DFT results

Rb3KSe2 in P-4m2
functional: DFT (PBEsol)
hole mass (harmonic mean over directions): 2.355 m_e
shear modulus (Hill average): 7.23 GPa
Young's modulus (Hill average): 18.83 GPa
elastic constant C11: 25.22 GPa
elastic constant C12: 12.46 GPa

CuPtY2 in P4/mmm, tetragonal
functional: PET-MAD-S 1.6 (machine-learned potential)
lowest optical phonon at the zone centre (negative if imaginary): 47.09 cm⁻¹

ScIn2N3 in Immm
functional: PET-OMat-S (machine-learned potential)
lowest optical phonon at the zone centre (negative if imaginary): 125.8 cm⁻¹

Ca2I6InK in R3, rhombohedral
functional: DFT (PBEsol)
mean electron mass: 0.80 electron masses

CuNiZr4 in Cmmm, orthorhombic
functional: HSE06 hybrid DFT
density of states within about 0.2 eV of the Fermi level: 0.470 states/eV per atom

LiAlTe2 in P3m1
functional: PET-OMAD-S (machine-learned potential)
highest zone-centre vibration of the computed cell: 355.9 cm⁻¹

AlGa2N5Sc2 in R3m, rhombohedral
functional: HSE06 hybrid DFT
energy of formation: -1.08 eV per atom

MgBi2F8 in C2/m
functional: SevenNet-l3i5 (machine-learned potential)
remark: without LO-TO splitting
top optical phonon: 525 cm⁻¹

ordered Ga0.2Al0.8N in Immm, orthorhombic, uniaxially strained by +1.5% along [010]
functional: DFT (PBEsol)
lowest optical phonon at the zone centre (negative if imaginary): 171.8 cm⁻¹
mean lattice thermal conductivity at 300 K: 25.48 W/(m K)
mean lattice thermal conductivity at 300 K with a single isotope of each element: 25.60 W/(m K)

As2Li3Y in P-3m1, trigonal
functional: LC-ωPBE
theoretical smallest direct gap: 6.111 eV

GaIn2Zr in I4/mmm, tetragonal
functional: PET-OMAD-S (machine-learned potential)
volume: 20.1 Å³ per atom

N2Si in Pa-3, cubic, under biaxial strain of +1.2% in the (001) plane
functional: r2SCAN meta-GGA
energy relative to the unstrained cell: 5.433 meV/atom
mean in-plane stress, positive in tension: 9.669 GPa

HfO7Si2V in C2, monoclinic, pressure: 3 GPa
functional: DFT (PBEsol)
largest spin moment on one atom: 2.264 μB

strontium telluride in P63/mmc, hexagonal, pressure: 4.5 GPa
functional: TASK
theoretical band gap: 2.95 eV
experimental value: SrTe (Fm-3m) at ambient pressure: smallest direct gap = 3.6 eV (optical spectroscopy)

Bi4Cd2GeSi in I-4, tetragonal
functional: r2SCAN meta-GGA
density of states within about 0.2 eV of the Fermi level: 0.049 states/eV per atom

zirconium germanate in Cmmm, orthorhombic
functional: SevenNet-0 (machine-learned potential)
energy of formation: -2.43 eV per atom

La2TiNbGe2 in P-4m2, -1% biaxial strain in the (001) plane
functional: MACE-MPA-0 (machine-learned potential)
volume: 22.9 Å³ per atom

InMgRh2 in Fm-3m, cubic
functional: PBEsol+DMFT
largest lasting moment of a d shell in the paramagnet: 0.042 μB
largest instantaneous moment of a d shell: 1.087 μB
mass enhancement of the quasiparticles: 1.140

CdCu2Se2SiTe2 in C2, monoclinic
functional: PBEsol0
theoretical band gap: 2.03 eV

CaCuGa6 in P4/mmm, tetragonal
functional: MACE-MPA-0 (machine-learned potential)
energy of formation: -0.29 eV per atom

AlLu2O6Sn3 in C2/m, monoclinic
functional: DFT (PBEsol)
density of states within about 0.4 eV of the Fermi level: 0.126 states/eV per atom
shear modulus (Hill average): 52.07 GPa
Young's modulus (Hill average): 137.0 GPa
Poisson's ratio (Hill average): 0.316
longitudinal speed of sound in a polycrystal: 5.016 km/s
transverse speed of sound in a polycrystal: 2.602 km/s

Mg2Cd4SeTe5 in P3m1
functional: r2SCAN meta-GGA
theoretical smallest direct gap: 1.105 eV

HgPbTeSe in Pmm2
functional: DFT-LDA
density of states within about 0.4 eV of the Fermi level: 0.203 states/eV per atom

PtCuAl2 in I-4m2
functional: SevenNet-l3i5 (machine-learned potential)
shear modulus (Hill average): 16.90 GPa
Young's modulus (Hill average): 48.88 GPa
elastic constant C11: 195.0 GPa
elastic constant C12: 160.4 GPa
elastic constant C13: 116.3 GPa
elastic constant C33: 202.1 GPa

Ga2Al3As4N in R3m
functional: GFN1-xTB (tight binding)
volume: 20.5 Å³ per atom

ScSnIO6 in P312
functional: HISS
theoretical smallest direct gap: 2.705 eV

Li2S2Sr in P-3m1, trigonal
functional: r2SCAN meta-GGA
energy of formation: -1.89 eV per atom

As4Ga4InP in Cm, monoclinic
functional: PET-OMAD-S (machine-learned potential)
energy of formation: -0.29 eV per atom

Lu2NiZn in Fm-3m
functional: SOGGA
remark: without LO-TO splitting
top optical phonon: 161 cm⁻¹

V5Si in Cmmm
functional: HSE12s
lowest optical phonon at the zone centre (negative if imaginary): 168.0 cm⁻¹

Sn3Ge4 in R-3m
functional: PET-OMAD-S (machine-learned potential)
bulk modulus: 51 GPa

HfSn2GeO8 in P2/m
functional: N12
volume: 11.3 Å³ per atom